HfPtSi (space group #216), uniaxial strain ε = +2% along [001] by HSE06@PBE -> theoretical Eg 1.41 eV
Lu2ScInN4 (space group I-4m2), -0.75% biaxial strain in the (110) plane by DFT-PBEsol -> V/N 12.4 Å3/atom
CuPt-ordered In2AsSb by MACE-MPA-0 (machine-learned potential) -> V/N 33.0 Å3/atom
Mo3InSe3 (space group #176), (0001)-plane biaxial strain: -3% by DFT-PBEsol -> unit cell dimension a 8.482 Å, lattice parameter c 4.513 Å, calculated density 7.553 g/cc, average nearest-neighbor distance ⟨dNN⟩ 2.666 Å, shortest Mo–neighbor distance in the first coordination shell 2.576 Å, largest Mo–ligand distance in the first coordination shell 2.725 Å [experimental value: unstrained Mo3InSe3 (P63/m): a = 8.88, c = 4.49 Å]
FeB-type hafnium monosilicide (space group #62), +2% [100] uniaxial strain, lateral dimensions fixed by DFT (LDA) -> density of states N(E) averaged over approximately EF ± 0.2 eV 0.242 states/eV per atom
MoReTe4 (space group #12), uniaxial strain ε = +1.2% along [010] by rev-vdW-DF2 (remark: doubtful) -> strain energy per atom 0.911 meV per atom
Al8Te2Se3S3 (space group #8), (100)-plane biaxial strain: -2.25% by vdW-DF-cx -> harmonic mean of the directional hole effective masses 0.349 mₑ
MgZnO2 (space group #166) by DFT-PBEsol -> theoretical smallest valence-to-conduction band gap at the same k-point 2.227 eV [experimental value: MgZnO2 (alloy, P63mc): band gap 4.5 eV (film)]